DFT results

Compound & Symmetry & System & measured & Functional & Result \\
\hline
triclinic Rb$_{4}$H$_{4}$Te$_{2}$O$_{10}$·10H$_{2}$O & No. 2 & - & - & DFT-HSE06 & calculated bandgap energy 5.28 eV \\
tetragonal MnSn & No. 129 & - & - & DFT-r2SCAN & formation enthalpy 0.10 eV per atom \\
B20 RuGe & - & - & - & DFT-r2SCAN & formation enthalpy -0.26 eV per atom \\
B$_6$Mn$_2$Y & Immm & - & - & DFT-r2SCAN & compression modulus 207 GPa \\
hexagonal Ti$_{2}$AlB$_{6}$ & No. 191 & - & - & DFT-r2SCAN & compression modulus 234 GPa \\
cubic Li$_{4}$ScF$_{7}$ & No. 216 & - & - & DFT-r2SCAN & total magnetic moment per atom 0.00 Bohr magnetons per atom \\
monoclinic Sr$_{2}$CrSbO$_{6}$ & No. 12 & (31$\bar{1}$)-oriented surface & - & r2SCAN+U & γ$_{surf}$ 1.49 J/m² \\
cubic MnCr$_{2}$O$_{4}$ & No. 227 & - & saturation moment per atom = 0.171 μB (spinel) & r2SCAN+U & total magnetic moment per atom 0.14 Bohr magnetons per atom \\
orthorhombic RbBaMnO$_{4}$ & No. 62 & - & - & r2SCAN+U & elastic shear modulus 25 GPa; Young's modulus 64 GPa \\
1T-Li$_{2}$NiO$_{2}$ & - & - & - & r2SCAN+DMFT at 600 K, paramagnetic & maximum DMFT instantaneous local moment √⟨m_z²⟩ 1.92 Bohr magnetons; max. long-lived local moment m$_{z}$ (DMFT, PM phase) 1.89 Bohr magnetons; calculated energy gap of the paramagnetic state from dynamical mean-field theory 6.2 eV \\
α-Cu$_{2}$V$_{2}$O$_{7}$ & - & - & - & DFT-r2SCAN & elastic shear modulus 30 GPa; Young's modulus 81 GPa \\
monoclinic CuO & C2/c & - & volume = 10.13 Å³/atom (diffraction) & r2SCAN+U & mean atomic volume 10.6 Å³ per atom \\
hexagonal Lu$_{2}$Fe$_{3}$O$_{7}$ & No. 194 & - & - & DFT-HSE06 & calculated bandgap energy 0.54 eV \\
monoclinic KSbO$_{2}$ & No. 15 & - & - & AFQMC on cohesion (with the RPA's size correction) & AFQMC cohesive energy 3.939 eV per atom; proportion of the cohesion energy arising from correlation effects 52 % \\
hexagonal VGe$_{2}$ & No. 180 & - & - & DFT-r2SCAN & maximum local magnetic moment 0.43 Bohr magnetons; magnetization 0.11 T; absolute value of the spin polarization at E$_{F}$ 34 %; lowest energy among non-FM spin configurations, referenced to FM 7 meV per magnetic atom \\
monoclinic In$_{2}$AlAsS$_{3}$ & No. 8 & - & - & r2SCAN+rVV10 & total magnetic moment per atom 0.00 Bohr magnetons per atom \\
Cd3ZnTe4 & I-42m & - & - & r2SCAN+rVV10 & compression modulus 45 GPa \\
B$_4$TiY & P6/mmm & - & - & DFT-r2SCAN & compression modulus 206 GPa \\
monoclinic BiTeSe$_{4}$ & No. 10 & (100)-oriented surface & - & r2SCAN+rVV10 & work function Φ 5.83 eV \\
monoclinic NiVO$_{4}$ & No. 12 & - & - & DFT-r2SCAN & mean atomic volume 10.9 Å³ per atom \\
trigonal SrMg$_{2}$Sb$_{2}$ & No. 164 & - & - & DFT-HSE06 & calculated bandgap energy 1.50 eV \\
chalcopyrite CuGaS$_{2}$ & - & - & - & derived from ABINIT (r2SCAN) and from the RPA on formation and cohesion (on r2SCAN's orbitals) & ΔE$_{f}$(RPA) − ΔE$_{f}$(DFT) -0.03 eV per atom \\
NaZnAs & P4/nmm & - & - & r2SCAN+rVV10 & compression modulus 46 GPa \\
ThMo2Si2C & P4/mmm & (103) surface & - & DFT-r2SCAN & work function Φ 3.62 eV \\
triclinic Cu$_{11}$O$_{2}$(AsO$_{4}$)$_{6}$ & No. 2 & - & - & r2SCAN+U & compression modulus 87 GPa \\
YRhGa & Pnma & - & - & DFT-r2SCAN & compression modulus 118 GPa \\
Al5Sb3Te3 & Pmm2 & - & - & DFT-HSE06 & calculated direct gap E$_{g}$^dir 1.57 eV; calculated fundamental gap including spin–orbit effects 1.43 eV \\
cubic Zr$_{4}$BN$_{3}$ & No. 221 & - & - & DFT-r2SCAN & total magnetic moment per atom 0.00 Bohr magnetons per atom \\
Ca3V2O8 & C2/m & - & Ca3V2O8 (R3c): formation enthalpy = -3782.5 kJ/mol, or -3.0156 eV/atom (298 K) & DFT-r2SCAN & formation enthalpy -3.08 eV per atom \\
tetragonal VFeCo$_{4}$Ga$_{2}$ & No. 123 & double counting: fixed, bands: r2scan, kelvin: 600 & - & r2SCAN+DMFT at 600 K with a fixed double counting & spectral weight on magnetic ions normalised to the total at the poorer edge of the DMFT energy gap, assigned 0 if there is no gap or a broad band sets it 0.00 % \\
Nb2Cr2C3 & P4/mmm & - & - & DFT-PBEsol & maximum local magnetic moment 1.12 Bohr magnetons; magnetization 0.00 T; absolute value of the spin polarization at E$_{F}$ 0.00 %; lowest energy among non-FM spin configurations, referenced to FM -11 meV per magnetic atom \\
triclinic La$_{3}$PN$_{5}$ & No. 2 & - & - & r2SCAN+rVV10 & elastic shear modulus 38 GPa; Young's modulus 103 GPa \\